Simulation summary

crystal, space group, system, method, remark, result, lab value
CH₆N₃O₄Re, "P1̄, triclinic", at 4 GPa, HSE06+D3(BJ), -, theoretical minimum direct band gap 4.501 eV; median energy of optical excitations 9.525 eV, -
AsS, "P3̄m1, trigonal", -, optB88-vdW, doubtful: the gap is so narrow that the bands may be crossed or inverted, theoretical minimum direct band gap 0.114 eV, -
4H-S₂Sn, -, +2% uniaxial strain along [11-20], HSE06+D3, -, "theoretical minimum direct band gap 2.507 eV; median energy of optical excitations 6.683 eV; elastic strain energy 3.309 meV per atom; uniaxial stress (+ tensile, − compressive) 2.249 GPa", unstrained S2Sn (P-3m1): smallest direct gap 2.88 eV (optical measurement)
Al₄BP₅, "I4̄m2, tetragonal", on the lattice of Ga4BP5, B3LYP, -, theoretical minimum direct band gap 2.409 eV, -
CaO2, C2/c, -, TM, -, theoretical minimum direct band gap 3.483 eV, -
ordered TiBr₂.₅Cl₀.₅, "Amm2, orthorhombic", -, PBEsol, doubtful: the gap is so narrow that the bands may be crossed or inverted, theoretical minimum direct band gap 0.138 eV, -
ScPb₂TaO₆ (scandium lead tantalum oxide), "P4/mmm, tetragonal", at 4 GPa, HSE06, -, theoretical minimum direct band gap 3.124 eV, -
chalcopyrite AgGaS2, I-42d, -, SG4, -, theoretical minimum direct band gap 1.022 eV, band gap 2.62 eV (298 K)
CuAuAl₂Te₄ (copper gold aluminum telluride), "I4̄, tetragonal", at 2 GPa, PBE0, -, theoretical minimum direct band gap 2.535 eV, -
C20H12F2N4O4, Cc, -, PBEsol0, "doubtful: the cells may differ in a second way, such as a distortion that only some of them made, so their differences needn't come from the stated change", theoretical minimum direct band gap 3.022 eV, -
GaAl₂P₃ (gallium aluminum phosphide), "P3m1, trigonal", "+1.6% uniaxial strain along [0001], other dimensions held", HSE06, -, theoretical minimum direct band gap 2.907 eV, -
Ag2HfSe3, C2/m, at 2 GPa, HSE06, -, theoretical minimum direct band gap 1.554 eV, -